crystal & space group & system & functional & remark & result & measured \\
\hline
CoAgCu & P2/m, No. 10 & - & SOGGA11 & - & DOS near E$_F$ (about ±0.4 eV) 0.908 states/eV per atom; spin polarisation near the Fermi level -61.33 %; highest spin magnetic moment among all atomic sites 1.678 μ_B & - \\
ScBiO$_3$(001) surface & P2$_1$/c, No. 14 & 15.0 Å slab & PBEsol & - & ionization energy 5.45 eV & - \\
AsOF & Pna21 & Sn substituting for As, 1 in 8 & GW (G0W0 from r2SCAN) & - & calculated electronic gap between occupied and empty levels 2.983 eV & - \\
AuPd2InSn2 & - & (10-10) film, about 12 Å thick (on the ordered crystal's own axes), with Bi for the outermost Sn & PBEsol & - & WF 4.18 eV & - \\
YHfGe & P4/nmm & neutral Y vacancy, 24-atom cell, from the pure elements & HSE06 & doubtful: it includes the strain energy of another functional's geometry & formation energy 3.96 eV & - \\
La5P4S & I4/mmm & - & SevenNet-0 (machine-learned potential) & - & B$_0$ 70 GPa & - \\
Al$_5$As$_3$Sb$_2$(010) surface & Cm, No. 8 & 6.2 Å slab & HSE06 & - & ⟨d$_{NN}$⟩ 2.485 Å; slab thickness between the outermost nuclei 4.870 Å; shortest nearest-neighbor distance 2.421 Å & - \\
Sn$_8$Ge$_7$Si & P3m1, No. 156 & - & vdW-DF3-opt2 & doubtful & DOS near E$_F$ (about ±0.4 eV) 0.162 states/eV per atom & - \\
Zr$_2$S$_3$ & R-3, No. 148 & neutral vacancy on the Zr sublattice (V$_{\mathrm{Zr}}$) (site 1 of 3), cell size N$_{atoms}$ = 40 & r2SCAN+SOC & - & DOS near E$_F$ (about ±0.4 eV) 0.403 states/eV per atom & - \\
Sr$_6$S$_5$Se & C2/m, No. 12 & Sc atom occupying a Sr lattice site (Sc$_{\mathrm{Sr}}$) (site 1 of 2), 1-in-24 replacement & PBEsol & doubtful & substitution energy 1.26 eV & - \\
NbCo2Sn & Pmma & neutral Sn vacancy (14-fold site), 32-atom cell & HSE06 & - & DOS near E$_F$ (about ±0.4 eV) 0.218 states/eV per atom; spin polarisation near the Fermi level 52.04 %; total spin moment per cell 19.9 μ_B; highest spin magnetic moment among all atomic sites 1.595 μ_B & - \\
orthorhombic CaZrO3 & Pnma & Si substituting for O (3-fold site), 1 in 24 & r²SCAN & - & total spin moment per cell 2 μ_B & - \\
Sr$_6$Co$_2$C$_6$P$_5$N & Pm, No. 6 & - & PBEsol & - & mean atomic volume 20.4 A^3/atom & - \\
HfWS4 & P21 & - & HSE03 & - & calculated energy gap 0.00 eV & - \\
MnSb$_2$(111) surface & Pa-3, No. 205 & 7.5 Å slab & vdW-DF-cx & - & DOS near E$_F$ (about ±0.4 eV) 0.639 states/eV per atom; spin polarisation near the Fermi level -7.29 %; highest spin magnetic moment among all atomic sites 3.346 μ_B & - \\
Ti$_2$Ta(10-11) surface & P6/mmm, No. 191 & 11.3 Å slab & r2SCAN+SOC & doubtful: it includes the strain energy of another functional's geometry & surface energy per unit area 2.34 J/m2 & - \\
PbFCl-type BaFBr & - & Se atom occupying a Br lattice site (Se$_{\mathrm{Br}}$), 1-in-8 replacement & HSE06@PBE & - & calculated largest spacing between adjacent energy levels near the Fermi level 3.497 eV; calculated electronic gap between occupied and empty levels 1.498 eV; total spin moment per cell 1 μ_B; highest spin magnetic moment among all atomic sites 0.344 μ_B & undoped BaFBr (P4/nmm): optical gap 7.6 eV (excitation spectrum threshold) \\
Ta2WMo & P4/mmm & (110) surface, 4.5 Å film & r²SCAN & - & ⟨d$_{NN}$⟩ 2.663 Å; slab thickness between the outermost nuclei 2.140 Å; shortest nearest-neighbor distance 2.658 Å & - \\
Ti$_5$InGa$_2$ & I4/mcm, No. 140 & neutral Ti-on-Ga antisite defect (Ti$_{\mathrm{Ga}}$), cell size N$_{atoms}$ = 32 & r²SCAN & - & DOS near E$_F$ (about ±0.4 eV) 1.122 states/eV per atom & - \\
W$_3$B & Cmcm, No. 63 & neutral vacancy on the B sublattice (V$_{\mathrm{B}}$), cell size N$_{atoms}$ = 24 & BEEF-vdW & - & DOS near E$_F$ (about ±0.4 eV) 0.580 states/eV per atom & - \\
Sn2Ge5Se2Te5 & Cm & I substituting for Se (next to 6 Ge), 1 in 6 & HSE06 & - & calculated largest spacing between adjacent energy levels near the Fermi level 0.611 eV; calculated electronic gap between occupied and empty levels 0.000 eV & - \\
Cd$_2$Hg$_4$Zn$_6$Te$_3$Se$_9$ & Fmm2, No. 42 & - & MACE-MPA-0 (machine-learned potential) & - & mean atomic volume 28.5 A^3/atom & - \\
Zn$_4$SeTe$_3$ & P-43m, No. 215 & P atom occupying a Se lattice site (P$_{\mathrm{Se}}$), 1-in-4 replacement & PET-OMAD-S (machine-learned potential) & - & substitution energy 1.19 eV & - \\
Zn$_2$TaNb$_3$N$_8$ & R-3m, No. 166 & - & r²SCAN & - & mean atomic volume 11.8 A^3/atom & - \\
Pt$_4$NiCuAl$_9$ & Cm, No. 8 & neutral vacancy on the Al sublattice (V$_{\mathrm{Al}}$) (site 1 of 9), relative to the pure elements, supercell of 45 atoms & PBEsol & doubtful & formation energy 1.60 eV & - \\
Sc$_4$HfAl$_2$ & R-3m, No. 166 & - & MS1 & - & DOS near E$_F$ (about ±0.2 eV) 0.965 states/eV per atom & - \\
Pb$_5$S$_2$SeTe$_2$ & C2, No. 5 & As atom occupying a S lattice site (As$_{\mathrm{S}}$) (site 1 of 2), 1-in-6 replacement & PET-OMAD-S (machine-learned potential) & - & substitution energy 1.17 eV & - \\
Tl$_2$PbZrSe$_4$ & C2/c, No. 15 & Sc atom occupying a Zr lattice site (Sc$_{\mathrm{Zr}}$), 1-in-4 replacement & MACE-MPA-0 (machine-learned potential) & - & substitution energy -0.38 eV & - \\
LaPtBN & P4/nmm, No. 129 & - & PBEsol & - & heat of formation -1.19 eV per atom & - \\
In$_4$GaTe$_4$Se(100) surface & Imm2, No. 44 & 6.4 Å slab & PBEsol & - & DOS near E$_F$ (about ±0.2 eV) 0.445 states/eV per atom & - \\
Au5InGe & P4/mmm & Zn substituting for In, 1 in 4 & PET-OMat-S (machine-learned potential) & - & substitution energy 0.01 eV & - \\
Ta$_8$Au(001) surface & I4/mmm, No. 139 & 3.4 Å slab & r²SCAN & - & ⟨d$_{NN}$⟩ 2.613 Å; slab thickness between the outermost nuclei 1.676 Å; shortest nearest-neighbor distance 2.472 Å & - \\